{"formula": "ordered Mg0.5Zn0.5O", "sg": "Pmn21", "case": "+1% strain applied along the [010] axis", "experiment": "Mg0.5Zn0.5O (alloy, P63mc): band gap = 4.5 eV (film)", "xc": "HSE06@PBE", "theoretical Eg^dir [eV]": 3.415}
{"formula": "In3P2As", "sg": "Imm2", "xc": "PBEsol0", "theoretical Eg^dir [eV]": 1.519}
{"formula": "GaSb", "experiment": "band gap = 0.67 eV", "xc": "PBE+D3(BJ)", "remark": "doubtful: the gap is so narrow that the bands may be crossed or inverted", "theoretical Eg^dir [eV]": 0.058}
{"formula": "ordered Hg0.25Zn0.75S0.5Te0.5", "sg": "P3m1", "xc": "PBEsol+D3", "theoretical Eg^dir [eV]": 0.211}
{"formula": "AlGa2Sc3N6", "sg": "P3m1", "case": "biaxially strained by +3% in the (0001) plane", "xc": "HSE", "theoretical Eg^dir [eV]": 3.275}
{"formula": "SiO2", "sg": "P6322", "case": "+2.4% biaxial strain in the (0001) plane", "experiment": "unstrained SiO2 (P42/mnm): optical gap = 8.75 eV (single crystal, 290 K, optical absorption threshold)", "xc": "revPBE", "theoretical Eg^dir [eV]": 6.342}
{"formula": "ZnCa3S4", "sg": "Pm-3m", "xc": "r²SCAN", "remark": "doubtful: the gap is so narrow that the bands may be crossed or inverted", "theoretical Eg^dir [eV]": 0.117}
{"formula": "ordered W0.5Mo0.5S0.5Se1.5", "sg": "P3m1", "xc": "HSE", "theoretical Eg^dir [eV]": 1.500}
{"formula": "ZnBeCd3SeTe4", "sg": "C222", "xc": "rSCAN", "theoretical Eg^dir [eV]": 1.360}
{"formula": "Al2YLaO6", "sg": "R32", "case": "+1% strain applied along the [0001] axis", "xc": "GGA-PBE", "theoretical Eg^dir [eV]": 4.663}
{"formula": "Nb2LaCsO7", "sg": "P4/mmm", "case": "-2% strain applied along the [100] axis", "xc": "HSE06@PBE", "theoretical Eg^dir [eV]": 3.729}
{"formula": "willemite-II Si3N4", "sg": "I-43d", "experiment": "Si3N4 (γ, spinel, Fd-3m): band gap = 5.05 eV (direct)", "xc": "SCAN", "theoretical Eg^dir [eV]": 4.918}